DFT results

We ran hybrid DFT (HSE06) on Sr<sub>2</sub>Pd<sub>4</sub>ZnPb<sub>3</sub> (space group P-4m2) and found that its volume is 24.0 Å³/atom.

When HoSe (space group I4/mmm) is calculated with GAM, the volume is 28.5 Å³/atom. When HoSe (Fm-3m) is measured, the volume is 22.91 Å³/atom (diffraction).

When Fe<sub>3</sub>Pt<sub>4</sub>Ga (space group Pmmm) is calculated with DFT (LDA), the volume is 13.3 Å³/atom.

We ran MEAM (force field) on Fe5Co (space group P2/m) and found that its volume is 11.6 Å³/atom.

When ordered TaW<sub>0.8</sub>Mo<sub>0.2</sub> (space group P4/mmm) (uniaxially strained by +3% along [110]) is calculated with DFT (PBEsol), the volume is 16.6 Å³/atom.

When Fe<sub>2</sub>Pd<sub>3</sub>Pt<sub>2</sub>Ni (space group Amm2) (uniaxially strained by -4.5% along [010]) is calculated with MACE-MPA-0 (machine-learned potential), the volume is 14.0 Å³/atom.

We ran DFT (LDA) on ordered Mg<sub>0.5</sub>Cd<sub>0.5</sub>S (space group P4/mmm) and found that its volume is 18.2 Å³/atom.

We ran DFT (r2SCAN) on Co<sub>4</sub>CuSe<sub>8</sub> (space group F-43m) (uniaxially strained by -1.2% along [001]) and found that its volume is 18.5 Å³/atom.

We ran DFT (r2SCAN) on KBiHf<sub>2</sub>O<sub>6</sub> (space group R3) and found that its volume is 13.9 Å³/atom.

When C26H18N4Ni (space group Cmc21) is calculated with r²SCAN+rVV10, the volume is 9.0 Å³/atom. Measurements on it find a volume of 9.38 Å³/atom (150 K, diffraction).

We ran r²SCAN+rVV10 on C<sub>4</sub>H<sub>5</sub>BrClN<sub>3</sub> (space group P-1) (biaxially strained by +1.5% in the (001) plane) and found that its volume is 11.9 Å³/atom. Experiment gives unstrained C4H5BrClN3 (P-1) a volume of 11.97 Å³/atom (158 K, diffraction).

When Ba<sub>2</sub>WO<sub>5</sub> (space group Pnma) (biaxially strained by +1% in the (001) plane) is calculated with hybrid DFT (HSE06), the volume is 15.5 Å³/atom.

When C<sub>10</sub>H<sub>10</sub>Cl<sub>2</sub>CdN<sub>6</sub>O<sub>2</sub> (space group P-1) is calculated with r²SCAN+D3(BJ), the volume is 10.6 Å³/atom.

When NaSe (sodium diselenide) (space group Cmce) is calculated with DFT (PBEsol), the volume is 23.4 Å³/atom.

When Sc<sub>4</sub>O (space group Cmce) is calculated with DFT (PBEsol), the volume is 18.6 Å³/atom.

When MgLi<sub>2</sub>SnS<sub>4</sub> (space group P-42m) is calculated with hybrid DFT (HSE06), the volume is 22.0 Å³/atom.

When HgI (space group I4/mmm) (at 0.5 GPa) is calculated with rev-vdW-DF2, the volume is 34.6 Å³/atom. Experiment gives HgI (I4/mmm) at ambient pressure a volume of 35.39 Å³/atom (diffraction).

When Ca<sub>2</sub>HgO<sub>3</sub> (space group Immm) is calculated with DFT (LDA), the volume is 13.4 Å³/atom.

We ran vdW-DF2 on EuAuTeF (space group P4/nmm) (remark: doubtful: it relaxed to a cell whose proportions differ from the given one's by over 8%) and found that its volume is 24.5 Å³/atom.

When LaYScAlO<sub>6</sub> (space group R3) (uniaxially strained by -0.5% along [11-20]) is calculated with r²SCAN+rVV10, the volume is 12.3 Å³/atom.

When MnFe5Ni2 (space group Pmmm) is calculated with DFT (r2SCAN), the volume is 11.8 Å³/atom.

We ran rMS-RPBEl on Ba2HfBiO6 (space group R-3) and found that its volume is 16.0 Å³/atom.

When Ba<sub>5</sub>Bi<sub>4</sub> (space group Cmce) is calculated with DFT (r2SCAN), the volume is 43.5 Å³/atom.

When VSnO<sub>4</sub> (space group Pmn2<sub>1</sub>) is calculated with DFT (r2SCAN), the volume is 12.1 Å³/atom.